GAM predicts that ordered In0.2Al0.8P0.8Sb0.2 (R3m, No. 160) (-3% uniaxial strain along [11-20]) has an energy relative to the unstrained structure of 7.836 meV/atom and an axial stress under uniaxial loading (tensile positive) of -3.592 GPa.
SevenNet-l3i5 (machine-learned potential) predicts that ordered Zn0.75Cd0.25S (P-43m, No. 215) has an energy of mixing ΔE_mix (reference states: ZnS and CdS, both in space group F-43m) of 13.42 meV/atom.
vdW-DF3-opt1 gives ordered Mg0.4Cd0.6Se0.2Te0.8 (R3m, No. 160) a computed minimum direct band gap of 0.500 eV.
TM gives Ca2OTe (I-42d, No. 122) an electron effective mass m* of 0.27 m_e.
DFT-PBEsol predicts that Ge2Si3C2 (R3m) (at 2 GPa) has a mean atomic volume of 14.4 Å³/atom.
MACE-MPA-0 (machine-learned potential) gives MgTaCu2 (P4/mmm, No. 123) an elastic constant C44 of 76.45 GPa, a VRH Poisson's ratio of 0.322, a polycrystalline longitudinal elastic wave velocity v_l of 4.345 km s⁻¹, an aggregate shear-wave velocity V_S of 2.225 km s⁻¹ and a Debye temperature Θ_D from the average sound velocity of 300.2 K.
DFT-r2SCAN predicts that NbTiS4 (P-1, No. 2) has a density of states within about 0.4 eV of the Fermi energy of 0.454 states/eV per atom.
DFT-PBEsol predicts that LuTe (P4/nmm, No. 129) has a phonon-limited resistivity along the c axis at room temperature of 81.24 μΩ-cm.
OFR2 gives HfNbCN (Pmma, No. 51) a mean atomic volume of 11.4 Å³/atom.
DFT-r2SCAN predicts that Cr2MoIr6Zn3 (Cmmm, No. 65) has a mean nearest-neighbour (NN) distance of chromium for a coordination number of 12 of 2.649 Å.
DFT (LDA) predicts that LaPd2Si (R-3m, No. 166) has a density of states within about 0.2 eV of the Fermi energy of 0.501 states/eV per atom and a mean carrier speed at the Fermi energy of 5.856 10⁵ m/s.
r2SCAN+D3(BJ) predicts that YHf2TaO8 (I-4m2, No. 119) has a lowest optical-branch frequency at the BZ center (negative for an imaginary mode) of -95.86 cm^-1, an average high-frequency dielectric constant of 4.461, a n_avg (long-wavelength limit, mean over directions) of 2.112 and a birefringence (n_e − n_o) of 0.131.
DFT-PBEsol predicts that NbZn (P4/mmm, No. 123) has a K_0 of 160 GPa.
OFR2 predicts that CdPtSn2O6 (Cmmm) (at 3 GPa) has a mean atomic volume of 12.4 Å³/atom.
DFT-r2SCAN predicts that Ga3B2As4Sb (Cm) has a density of 5.463 g/cm3, a nearest-neighbor distance averaged over all atoms of 2.252 Å, a length of lattice vector a of 12.66 Å, a lattice constant b of 3.800 Å, a lattice parameter c of 9.428 Å and a lattice parameter β (conventional cell) of 119.0 °.
MACE-MPA-0 (machine-learned potential) gives AgCuMgSnTe4 (I-4, No. 82) (+2% uniaxial strain along [001]) a lowest optical-branch frequency at the BZ center (negative for an imaginary mode) of 38.91 cm^-1.
DFT-HSE06 predicts that infinite-layer SrCuO2 (P4/mmm, No. 123) (+1.5% uniaxial strain along [100]) has a lowest optical-branch frequency at the BZ center (negative for an imaginary mode) of 147.9 cm^-1.
DFT-r2SCAN predicts that Hf4CoAg (P4/mmm) (remark: without LO-TO splitting) has a highest phonon wavenumber at q = 0 (without LO–TO splitting) of 172 cm^-1.
r2SCAN+SOC predicts that ordered Pb2ZnSe2.5Te0.5 (P-3m1, No. 164) has a mean atomic volume of 26.4 Å³/atom.
HSE12s predicts that NaCl-type SrO (+2.4% biaxial strain in the (110) plane) has a computed band-gap energy of 4.92 eV. In the lab, unstrained SrO (Fm-3m) shows a band gap of 5.7 eV.
DFT-PBEsol predicts that In2Al5As6Sb (R3m, No. 160) has a mean atomic volume of 25.1 Å³/atom.
DFT-PBEsol predicts that Rb3WO3F3 (R3) has a static k value of 7.7.
r2SCAN+rVV10+SOC gives SnSiTe3 (P-31m, No. 162) a density of states within about 0.4 eV of the Fermi energy of 0.331 states/eV per atom.
TM gives Al2B3N5 (Imm2, No. 44) (+2% biaxial strain in the (001) plane, other dimensions held) an energy relative to the unstrained structure of 11.45 meV/atom and a mean in-plane normal stress in the tension-positive convention of 12.15 GPa.